DFT results

InGaWO6 (space group P-31c), -1% uniaxial strain along [0001] by DFT (PBEsol) → calculated smallest direct gap 2.723 eV
cubic PdTe (palladium monotelluride) (space group Fm3̄m, No. 225), (001) plane strained biaxially by +0.5% by DFT (PBEsol) (remark: without LO-TO splitting) → ω_max(Γ) 149 1/cm
NaAl2S3I (space group Cm) by PET-OMat-S (machine-learned potential) (remark: without LO-TO splitting) → ω_max(Γ) 468 1/cm
α-tetrathiafulvalene (C₆H₄S₄), (001) plane strained biaxially by +0.5% by r²SCAN+D3(BJ) → reciprocal of the direction-averaged inverse hole effective mass 2.117 mₑ
tetragonal CoNi₄La₂Si₃ (space group P4̄m2, No. 115) by DFT (PBEsol) → average DOS within approximately ±0.2 eV of the Fermi level 0.909 states/eV per atom, degree of spin polarisation around EF -22.35 %, largest atomic spin magnetic moment 1.571 μ_B
LiYTi2O6 (space group R3) by PBEsol0 → calculated smallest direct gap 5.593 eV
CsAuC2 (space group P42/mmc) by DFT (PBEsol) (remark: without LO-TO splitting) → ω_max(Γ) 2002 1/cm; vs lab value: CsAuC2 (P4/mmm): highest zone-centre phonon = 1993 cm⁻¹ (powder, Raman)
trigonal Sn₄VS₆Se₄ (space group P3m1, No. 156) by rVV10 → atomic volume 23.8 Å³/atom
monoclinic TiSiGe (space group P2/c, No. 13) by DFT (r2SCAN) → shortest bond length from Ti to its first coordination sphere 2.548 angstrom, longest Ti bond length in the first coordination shell 3.260 angstrom
orthorhombic Mo₃WS₂Te₆ (space group Imm2, No. 44), (010) plane strained biaxially by +1% by rev-vdW-DF2 → atomic volume 24.1 Å³/atom
tetragonal AlNi₄ (space group I4/m, No. 87) by EAM (force field) → Hill shear modulus 53.47 GPa, Hill Young's modulus EH 141.0 GPa, elastic constant C11 187.5 GPa, elastic constant C12 91.30 GPa, elastic constant C13 109.5 GPa, elastic constant C33 169.1 GPa
trigonal Pt₄NbSe₈Te₂ (space group P3m1, No. 156), (0001) plane strained biaxially by +2.4% by r²SCAN+D3(BJ) → atomic volume 22.5 Å³/atom
trigonal Co₃MnSc₂ (space group P3̄m1, No. 164) by PET-OMat-S (machine-learned potential) → formation enthalpy -0.23 eV/atom
HgPbMn2Te4 (space group C2/m) by PET-OMat-S (machine-learned potential) (remark: without LO-TO splitting) → ω_max(Γ) 179 1/cm
orthorhombic SnHfBa₂S₆ (space group Pmn2₁, No. 31) by SevenNet-l3i5 (machine-learned potential) (remark: without LO-TO splitting) → ω_max(Γ) 343 1/cm
tetragonal PdFeTi₂Sb₂ (space group I4̄2d, No. 122), at a pressure of 10 GPa by DD-RSH-CAM → calculated smallest direct gap 1.237 eV